Simulation summary

Compound & Symmetry & System & measured & Method & Remark & Result \\
\hline
1T-HfS2 & P-3m1 & -1% uniaxial strain along [1-100] & - & DFT (LDA) & - & orientationally averaged effective hole mass (harmonic average) 0.628 m_e \\
InTaCSn & P3m1 & at 0.5 GPa & - & MACE-MPA-0 (machine-learned potential) & - & mean atomic volume 20.0 Å3/atom \\
SrCuNiAs2 & I-4m2 & +0.75% biaxial strain in the (110) plane & - & DFT-PBEsol & - & cell parameter a 4.135 Å; lattice parameter c 10.40 Å; density 6.718 g/cm³; mean distance to the closest neighbouring atom 2.565 Å; shortest bond length from Ni to its first coordination sphere 2.403 Å; maximum first-shell Ni–neighbour separation r$_{max}$ 2.403 Å \\
PbGeTi$_{2}$O$_{6}$ & P4/mmm & - & - & MACE-MPA-0 (machine-learned potential) & - & mean atomic volume 12.2 Å3/atom \\
CaCu5-type lanthanum pentanickel & P6/mmm & - & - & revTPSS & - & N(E) within ~0.2 eV of E$_{F}$ 0.886 states/eV per atom; spin polarization P close to the Fermi level -39.66 %; max. atomic spin moment m$_{s}$ 0.380 Bohr magnetons \\
W2SeTe3 & P3m1 & at 6 GPa & - & rev-vdW-DF2 & - & theoretical min. direct gap 0.973 eV \\
WMoN$_{2}$ & Imm2 & +1.6% biaxial strain in the (010) plane & - & DFT-r2SCAN & - & cell parameter a 2.897 Å; unit-cell parameter b 11.33 Å; lattice parameter c 5.030 Å; density 12.38 g/cm³; mean distance to the closest neighbouring atom 2.168 Å; shortest bond length from Mo to its first coordination sphere 2.171 Å \\
CeBC & I4mm & - & - & DFT-PBEsol & - & density 5.939 g/cm³; mean distance to the closest neighbouring atom 1.764 Å; cell parameter a 3.759 Å; lattice parameter c 6.447 Å; avg. NN distance at the Ce site (10 neighbors) 2.704 Å \\
Zr$_{3}$Hf & Pm-3m & - & - & PET-OMat-S (machine-learned potential) & - & longitudinal acoustic velocity (polycrystalline average) 3.972 km/s; transverse elastic wave velocity in the polycrystal 1.982 km/s; θ$_{D}$^el 232.7 K \\
antifluorite magnesium silicide & - & - & Debye temperature = 398 K & DFT (LDA) & - & longitudinal acoustic velocity (polycrystalline average) 7.704 km/s; transverse elastic wave velocity in the polycrystal 4.817 km/s; θ$_{D}$^el 577.7 K \\
InBPSb & Pmm2 & - & - & SevenNet-l3i5 (machine-learned potential) & doubtful: the cell is unstable against strain in DFT & bulk modulus 71 GPa \\
Co$_{6}$PbSb & P4/mmm & - & - & DFT-PBE & - & N(E) within ~0.2 eV of E$_{F}$ 1.669 states/eV per atom; spin polarization P close to the Fermi level -79.28 %; max. atomic spin moment m$_{s}$ 1.171 Bohr magnetons \\
ZrO$_{2}$ (zirconium oxide) & P4$_{2}$/nmc & -1.5% biaxial strain in the (001) plane & unstrained ZrO2 (P42/nmc): volume = 11.16 Å³/atom (diffraction) & rigid-ion Morse (force field) & doubtful & mean atomic volume 10.7 Å3/atom \\
SnSi$_{5}$ & P3m1 & - & - & DFT-PBEsol & - & lowest zone-centre optic mode frequency (negative when imaginary) 65.64 cm⁻¹ \\
NbWTa$_{2}$Ge$_{8}$ & Pmmm & - & - & DFT-PBEsol & - & heat of formation -0.26 eV/atom \\
WV$_{3}$O$_{8}$ & Pmmm & - & - & DFT-PBE & - & net magnetization 0.35 μ_B/atom \\
CaCO$_{3}$ (calcium carbonate) & P321 & - & CaCO3 (R-3c): volume = 12.27 Å³/atom (diffraction) & DFT-r2SCAN & - & mean atomic volume 12.4 Å3/atom \\
Ge2SiN4 & R3m & +1.5% biaxial strain in the (11-20) plane & - & DFT-PBEsol & - & orientationally averaged effective hole mass (harmonic average) 0.694 m_e; E$_{strain}$ 7.829 meV/atom; mean in-plane normal stress in the tension-positive convention 8.801 GPa \\
Sr$_{2}$ZrTiO$_{6}$ & P4/mmm & - & - & DFT-HSE06 & - & theoretical min. direct gap 3.699 eV \\
B$_{3}$N$_{2}$Sb & P31m & - & - & rev-vdW-DF2 & - & heat of formation -0.25 eV/atom \\
TiSiO$_{4}$ (titanium orthosilicate) & I4$_{1}$md & -0.75% biaxial strain in the (100) plane & - & rigid-ion Morse (force field) & - & E$_{strain}$ 1.912 meV/atom; mean in-plane normal stress in the tension-positive convention -4.399 GPa \\
GaAl$_{3}$N$_{4}$ & P-43m & -3% biaxial strain in the (001) plane & - & MACE-MPA-0 (machine-learned potential) & - & mean atomic volume 10.6 Å3/atom \\
SnSSe & R3m & - & - & RPBE & - & N(E) within ~0.2 eV of E$_{F}$ 0.316 states/eV per atom; mean magnitude of the group velocity on the Fermi surface 5.431 10⁵ m/s \\
AgCu$_{3}$O$_{2}$ & R-3m & - & - & PBE+U+D3(BJ) & - & Voigt–Reuss–Hill shear modulus 7.86 GPa; Young's modulus (Voigt–Reuss–Hill average) 22.85 GPa; single-crystal elastic constant C11 92.04 GPa; single-crystal elastic constant C12 65.95 GPa; single-crystal elastic constant C13 93.43 GPa \\
hexagonal Ni$_{2}$In & - & at 10 GPa & - & SCAN & doubtful: the average over energy may be far from the value at the Fermi level itself, and can even change the other way & N(E) within ~0.2 eV of E$_{F}$ 0.574 states/eV per atom \\
GeSi$_{5}$C$_{5}$Sn & Cm & - & - & DFT-PBEsol & - & cell parameter a 12.29 Å; unit-cell parameter b 3.232 Å; lattice parameter c 7.949 Å; density 4.279 g/cm³; mean distance to the closest neighbouring atom 1.956 Å; conventional-cell β 105.7 deg \\
1T-SnSe2 & P-3m1 & -1.5% biaxial strain in the (0001) plane & unstrained SnSe2 (P-3m1): band gap = 1.0 eV & DFT (LDA) & - & theoretical band-gap energy 0.31 eV \\
NaAgHgO$_{2}$ & I4mm & at 2.5 GPa & - & DFT-r2SCAN & - & N(E) within ~0.2 eV of E$_{F}$ 0.098 states/eV per atom \\
TiZrS$_{4}$ & P-3m1 & +2.4% biaxial strain in the (0001) plane, other dimensions held & - & PW91 & - & theoretical min. direct gap 0.290 eV \\
LaSbIn$_{2}$O$_{6}$ & P-3m1 & at 3 GPa & - & DFT-PBEsol & - & volume strain ε$_{V}$ -2.023 % \\
Na$_{3}$YCl$_{6}$ (sodium yttrium chloride) & Fm-3m & - & - & PBE0@PBE & - & theoretical band-gap energy 5.92 eV \\
Sn4Se5S3 & P3m1 & - & - & PBE0@PBE & - & theoretical band-gap energy 2.00 eV \\